DFT results

1. WCo$_{7}$ (Pmm2): MACE-MPA-0 (machine-learned potential) (remark: without LO-TO splitting) top zone-centre optical mode 242 1/cm
2. Li3SrScTe4 (P-43m): SevenNet-0+D3(BJ) (machine-learned potential) min. optical phonon freq. at Γ (imag. as negative) 33.45 1/cm
3. IrCoNi$_{2}$Si$_{8}$ (Cm): SevenNet-0 (machine-learned potential) formation enthalpy -0.4 eV per atom
4. WB$_{4}$ (Immm): DFT (PBEsol) DOS near E$_{F}$ (about ±0.2 eV) 0.079 states/eV per atom, Hill shear modulus 258.4 GPa, isotropic Young's modulus in the Voigt–Reuss–Hill (VRH) scheme 603.3 GPa
5. rock salt LiBr (Fm-3m), under an applied pressure of 1.5 GPa: HSE06 hybrid DFT calculated band gap 6.4 eV; vs lab value: LiBr (rock salt, Fm-3m) at ambient pressure: band gap 7.6 eV (mostly low-temperature values)
6. LaYTa$_{2}$S$_{8}$ (Cm): r2SCAN+rVV10 calculated band gap 0.4 eV
7. YSc2N3 (I4/mmm): DFT (PBEsol) calculated band gap 0.0 eV
8. PbGa2Te4, sheet: DFT (PBEsol) DOS near E$_{F}$ (about ±0.2 eV) 0.245 states/eV per atom
9. NaLaTi$_{2}$O$_{6}$ (P4/mmm): HSE06 hybrid DFT calculated band gap 3.4 eV
10. hexagonal close-packed Al, (0001) biaxial strain, ε = -1%: DFT (PBEsol) lattice parameter along the a axis 2.799 Å, c 4.800 Å, ρ$_{calc}$ 2.751 g/cm³, mean nearest-neighbour (NN) spacing 2.799 Å, minimum distance from Al to its nearest neighbors 2.799 Å, distance from aluminum to the furthest atom in its first coordination sphere 2.893 Å; vs lab value: unstrained Al (fcc, Fm-3m): density 2.7 g/cm³
11. V$_{2}$W$_{3}$C$_{2}$N$_{3}$ (Pm), (001) biaxial strain, ε = +1.5%: DFT (PBEsol) DOS near E$_{F}$ (about ±0.2 eV) 0.210 states/eV per atom
12. beta-Ge$_{3}$N$_{4}$ (P6$_{3}$/m), (0001) in-plane biaxial strain of +3%, no out-of-plane cell relaxation: DFT (PBEsol) (remark: without LO-TO splitting) top zone-centre optical mode 822 1/cm; vs lab value: unstrained Ge3N4 (Fd-3m): highest zone-centre phonon 854 cm⁻¹ (polycrystal, Raman)
13. Bi4S3Te3, sheet, +3% uniaxial strain in its plane, at right angles to a shortest lattice vector: DFT (PBEsol) average electron effective mass 0.11 m0
14. AgCuCoSn (Pmm2), [010]–[100] shear strain: +3%: DFT (PBEsol) mean nearest-neighbour (NN) spacing 2.618 Å, minimum distance from Ag to its nearest neighbors 2.721 Å, distance from silver to the furthest atom in its first coordination sphere 2.962 Å
15. Nb$_{4}$S$_{3}$Se$_{4}$Te (P3m1): r2SCAN+D3(BJ) V/N 22 Å3/atom
16. BaPbZr2O6 (P4/mmm), -0.8% uniaxial strain along [001]: DFT (PBEsol) (remark: doubtful) average electron effective mass 0.45 m0
17. Al$_{4}$TeSe$_{2}$S (P3m1): r2SCAN meta-GGA calculated band gap 1.0 eV
18. NbN (I4$_{1}$md): DFT-LDA second-order elastic constant C$_{33}$ 679.4 GPa, second-order elastic constant C$_{44}$ 235.8 GPa, ν$_{VRH}$ 0.207, longitudinal acoustic velocity (polycrystalline average) 9.090 km s⁻¹, speed of sound (shear waves, polycrystal) 5.527 km s⁻¹, Debye temperature Θ$_{D}$ from the average sound velocity 830.5 K; vs lab value: NbN (hexagonal epsilon-NbN, P63/mmc): Poisson's ratio 0.272 (ceramic, 300 K, ultrasonic interferometry), longitudinal speed of sound 8.77 km/s (ceramic, 300 K, ultrasonic interferometry), transverse speed of sound 4.91 km/s (ceramic, 300 K, ultrasonic interferometry), Debye temperature 738 K (ceramic, 300 K, from elastic constants, ultrasonic interferometry)
19. rh-In$_{2}$O$_{3}$: GW (G₀W₀@PBE) calculated E$_{g}$^dir 2.318 eV; vs lab value: In2O3 (cubic, Ia-3): band gap 2.8 eV
20. 2H-WTe$_{2}$ (P6$_{3}$/mmc), +0.75% [1-100] uniaxial strain: rVV10 average lateral strain -0.155 %
21. InTe, sheet, -1% biaxial strain in its plane: HSE03 calculated E$_{g}$^dir 2.079 eV
22. rock salt GaN (Fm-3m): DFT (PBEsol) V/N 9 Å3/atom; vs lab value: GaN (P63mc): volume 11.52 Å³/atom (diffraction)
23. GaTe (P6$_{3}$/mmc), using the GaSe cell parameters: PBE+D3(BJ) bulk modulus B$_{0}$ 70 GPa; vs lab value: GaTe (C2/m): bulk modulus 36.1 GPa (high-pressure diffraction)
24. LaScSi2O7 (C2), -1% biaxial strain in the (001) plane: DFT (PBE) (remark: doubtful) average electron effective mass 2.36 m0
25. LiGaTe$_{2}$ (R3m): PET-OMat-S (machine-learned potential) Hill shear modulus 10.47 GPa, isotropic Young's modulus in the Voigt–Reuss–Hill (VRH) scheme 27.44 GPa, second-order elastic constant C$_{11}$ 45.60 GPa, second-order elastic constant C$_{12}$ 23.11 GPa, second-order elastic constant C$_{13}$ 10.96 GPa, second-order elastic constant C$_{33}$ 38.78 GPa
26. Co5Ni3SiGe3 (P3m1): DFT (PBEsol) formation enthalpy -0.3 eV per atom
27. wurtzite HgTe, (11-20) biaxial strain, ε = -1.2%: DFT (PBE) lattice parameter along the a axis 4.673 Å, c 7.625 Å, ρ$_{calc}$ 7.470 g/cm³, mean nearest-neighbour (NN) spacing 2.866 Å, minimum distance from Hg to its nearest neighbors 2.866 Å, distance from mercury to the furthest atom in its first coordination sphere 2.876 Å; vs lab value: unstrained HgTe (F-43m): density 8.081 g/cm³ (single crystal, 290 K)
28. Au5HCl4 (I4/mmm), at 1.5 GPa: rVV10 V/N 23 Å3/atom
29. RbSn$_{2}$N$_{3}$O$_{12}$ (R-3): r2SCAN meta-GGA average electron effective mass 0.72 m0
30. LaCrO3 (Pm-3m): MACE-MPA-0 (machine-learned potential) (remark: not the ground state) V/N 12 Å3/atom; vs lab value: volume 11.86 Å³/atom (diffraction)
31. MgS (P6$_{3}$mc): PET-MAD-S 1.6 (machine-learned potential) (remark: without LO-TO splitting) top zone-centre optical mode 402 1/cm; vs lab value: MgS (Fm-3m): highest zone-centre phonon 240 cm⁻¹ (infrared spectroscopy)
32. Mg$_{3}$Sb$_{2}$ (P-3m1): PET-OMat-S (machine-learned potential) V/N 27 Å3/atom; vs lab value: volume 26.18 Å³/atom (diffraction)